Formula & Space group & Method & Result & experimental value \\
\hline
AgBiLa$_{2}$ & P4/mmm & r²SCAN+rVV10 & single-crystal elastic constant C11 78.8 GPa; single-crystal elastic constant C12 44.0 GPa; single-crystal elastic constant C13 43.7 GPa; single-crystal elastic constant C33 90.9 GPa; single-crystal elastic constant C44 29.7 GPa; single-crystal elastic constant C66 14.7 GPa & - \\
CuPd$_{3}$ & Pm$\bar{3}$m & r2SCAN & occupation n_4d per Pd atom 9.3; E$_{F}$-referenced center of mass of the occupied Pd 4d partial DOS -2.68 eV; occupation n_3d per Cu atom 9.8; E$_{F}$-referenced center of mass of the occupied Cu 3d partial DOS -2.07 eV & - \\
lithium chromium oxide & Fd$\bar{3}$m & r²SCAN+U shifted to the HSE06 gap & zero-frequency electronic refractive index 2.02; electronic dielectric constant 4.08; n(589 nm) 2.06; Abbe value 36; direct absorption edge (α = 1 μm⁻¹) 5.18 eV; computed absorption onset relative to the band gap 0.22 eV & - \\
L1₀-ordered AgAu & - & r2SCAN & mean atomic volume 17.4 A^3/atom & - \\
hcp titanium & - & r2SCAN & electric field gradient V$_{zz}$ at Ti 2.03 ×10²¹ V/m²; Ti-site field-gradient asymmetry parameter 0.00; modulus of the titanium nuclear quadrupole coupling e²Qq/h 12.2 MHz; highest nuclear quadrupole resonance frequency of titanium 2.60 MHz & quadrupole coupling 9.25 MHz (for Ti, for ⁴⁹Ti, at room temperature, by nuclear magnetic resonance, on a powder) \\
Sc4GaSiC2 & P-6m2 & r2SCAN & ε$_{2}$ at 3 eV excluding the intraband (Drude) term 7.2; ε$_{2}$ at 5 eV excluding the intraband (Drude) term 8.3 & - \\
Ba$_{3}$F$_{10}$Np & Cmcm & r²SCAN+U & magnetization 0.15 T & - \\
MgPd$_{3}$Sc$_{2}$ & P$\bar{3}$m1 & r2SCAN & Drude plasma energy ħΩ_p 5.12 eV; v$_{F}$,rms 5.78 ×10⁵ m/s; bulk resistivity × electron mean free path 11.5 ×10⁻¹⁶ Ω m² & - \\